## ScYGe$_2$O$_7$ in C2, #5, T = 300 K
DFT (r2SCAN) results
frequency below which heat is carried (90%): 291 cm-1

## CuGeON in Pmc2$_1$, #26
r2SCAN + SOC results
remark: The undoped crystal's own electrons and holes change the coefficient by 10 μV/K or more up to 10¹⁸ per cm³ at 900 K, and the second set's often at heavier doping and lower temperature too. Those values hang on the gap, and on giving electrons and holes the same relaxation time. r2SCAN usually makes a gap too narrow. HSE06 gives these bands a gap of 2.30 eV
undoped Seebeck coefficient (c, 600 K): -64 μV/K

## AuFeI$_4$ in I-4, #82
r2SCAN+U+rVV10 results
field gradient Vzz (Au): -0.126 ×10²¹ V/m²
field gradient's asymmetry (Au): 0.00
quadrupole coupling size (Au): 1.67 MHz
highest NQR line (Au): 0.835 MHz

## CrIn$_2$Na$_3$O$_6$ in C2/m, #12
r2SCAN + SOC results
orbital moments (spins along [0.26 0.02 1], Cr): -0.025 μB
orbital moments (spins along [0.97 1 0.02], Cr): -0.023 μB

## Zn$_2$YCeAs$_2$O$_2$ in P4mm, #99
DFT (r2SCAN) results
other spins edge below the valence band top: 0.84 eV
other spins edge above the conduction band bottom: 0.18 eV

## Y$_2$BaSi$_2$O$_7$F$_2$ in P-1, #2
DFT (r2SCAN) results
electron polaron mass: 2.4 m_e

## IrBaSi in P4/nmm, #129
r2SCAN+rVV10 results
plasma frequency: 2.30 eV
rms Fermi velocity: 3.53 ×10⁵ m/s
resistivity times mean free path: 35.0 ×10⁻¹⁶ Ω m²
lowest plasma frequency: 1.50 eV
highest plasma frequency: 2.60 eV
resistivity times mean free path along best axis: 28.1 ×10⁻¹⁶ Ω m²

## L12 Au$_3$Li, 197Au Mössbauer spectrum
DFT (r2SCAN) results
quadrupole splitting (Au): -1.17 mm/s
field gradient Vzz (Au): -11.1 ×10²¹ V/m²
field gradient's asymmetry (Au): 0.00

## GeV4S8 in F-43m
DFT (r2SCAN) results
Curie Weiss temperature: 317 K
lab value: Curie-Weiss temperature = -44 K (fitted from 40 to 300 K, from the magnetic susceptibility, on a polycrystal)

## Zr2FeCo in P4/mmm
r2SCAN + SOC results
magnetic anisotropy constant: -0.048 MJ/m³
magnetic anisotropy energy: -0.0097 meV per magnetic atom

## FeGeOS in Pca2$_1$, #29
DFT (r2SCAN) results
rms displacement at 298 K (Fe, a): 0.132 Å
rms displacement at 298 K (Fe, b): 0.108 Å
rms displacement at 298 K (Fe, c): 0.145 Å
rms displacement at 298 K (Ge, a): 0.113 Å
rms displacement at 298 K (Ge, b): 0.120 Å
rms displacement at 298 K (Ge, c): 0.120 Å

## Al$_7$Ir$_2$Mg$_3$ in C2/c, #15
DFT (r2SCAN) results
field gradient Vzz (Ir): -4.59 ×10²¹ V/m²
field gradient's asymmetry (Ir): 0.74
quadrupole coupling size (Ir): 90.5 MHz
highest NQR line (Ir): 49.2 MHz

## V5Ru2Ir in I4/mmm
DFT (r2SCAN) results
field gradient Vzz (Ir): 11.5 ×10²¹ V/m²
field gradient's asymmetry (Ir): 0.00

## Mn2ZnGa in Pmmn
DFT (r2SCAN) results
resistivity times mean free path along worst axis: 26.6 ×10⁻¹⁶ Ω m²

## AuBiO$_3$ in Pbcm, #57
DFT (r2SCAN) results
quadrupole coupling size (Au): 259 MHz
highest NQR line (Au): 130 MHz

## LaCeCu2Bi2Sb2 in P4mm, 121Sb Mössbauer spectrum
r2SCAN+rVV10 results
mean isomer shift against InSb: 1.26 mm/s

## Sn$_4$AuIr in P4/mmm, #123
DFT (r2SCAN) results
quadrupole coupling size (Au): 29.4 MHz
highest NQR line (Au): 14.7 MHz

## orthorhombic Ga4PtIrY2 in Amm2, No. 38, 193Ir Mössbauer spectrum
DFT (r2SCAN) results
quadrupole splitting (Ir): 1.75 mm/s
field gradient Vzz (Ir): 11.1 ×10²¹ V/m²
field gradient's asymmetry (Ir): 0.35

## MgGa4O7 in C2/c, interstitial Ga
hybrid DFT (HSE06) results
transition level above valence band (+3/+1): 3.35 eV
transition level below conduction band (+3/+1): 1.16 eV

## In$_3$Pt$_2$PdY$_2$Gd in Amm2, #38
DFT (r2SCAN) results
field gradient Vzz (Pt): 40.9 ×10²¹ V/m²
field gradient's asymmetry (Pt): 0.04

## YMg2Co9 in R-3m
r2SCAN + SOC results
orbital moments (spins along [−0.04 0.04 1], Y): -0.032 μB
orbital moments (spins along [110], Y): -0.018 μB

## HgLi$_2$O$_2$ in I4/mmm, #139
DFT (r2SCAN) results
field gradient Vzz (Hg): -75.3 ×10²¹ V/m²
field gradient's asymmetry (Hg): 0.00

## SrAg2MnS4 in I-42m
r2SCAN + SOC results
orbital moments (spins along c, Mn): -0.010 μB
orbital moments (spins along a, Mn): 0.006 μB

## RuMnLaSi$_2$ in I-4m2, #119
r2SCAN + SOC results
orbital moments (spins along c, La): 0.006 μB
orbital moments (spins along c, Mn): 0.022 μB
orbital moments (spins along c, Ru): 0.032 μB
orbital moments (spins along a, Mn): 0.025 μB
orbital moments (spins along a, Ru): 0.011 μB

## monoclinic SrSiO$_3$(10-1) grown on orthorhombic MgB$_4$(100)
r2SCAN+rVV10 results
interface dipole: -0.59 eV

## Hf$_3$Ba$_4$O$_{10}$ in I4/mmm, #139, Nb replacing Hf, Wyckoff site 2a, (x, y, z) = (0, 0, 0), atomic chemical potentials minimizing the defect formation energy
r2SCAN with HSE06 band edges results
formation energy with Fermi level at valence band top (charge +1): -3.70 eV
formation energy with Fermi level at valence band top (charge 0): 0.52 eV
formation energy with Fermi level at valence band top (charge -1): 5.11 eV

## Au$_2$AgRhLa$_4$ in R-3m, #166
DFT (r2SCAN) results
field gradient Vzz (Au): 4.41 ×10²¹ V/m²
field gradient's asymmetry (Au): 0.00

## Ni$_8$FeGe$_2$ in Immm, #71
r2SCAN + SOC results
orbital moments (spins along a, Fe): 0.052 μB
orbital moments (spins along b, Fe): 0.051 μB

## CaAu2Si in Cmcm
DFT (r2SCAN) results
quadrupole coupling size (Au): 227 MHz
highest NQR line (Au): 114 MHz
field gradient's asymmetry (Si): 0.34

## Ga$_{10}$MnLa$_2$ in I4/mmm, #139
r2SCAN + SOC results
orbital moments (spins along c, Mn): 0.003 μB
orbital moments (spins along a, La): -0.006 μB
orbital moments (spins along a, Mn): 0.027 μB

## Cu2HgSiSe4 in Pmn21, Si on Cu's site
hybrid DFT (HSE06) results
transition level above valence band (+3/+1): 0.23 eV
transition level below conduction band (+3/+1): 0.81 eV

## PtAgAu3 in C2/c
DFT (r2SCAN) results
field gradient Vzz (Pt): -1.63 ×10²¹ V/m²
field gradient's asymmetry (Pt): 0.64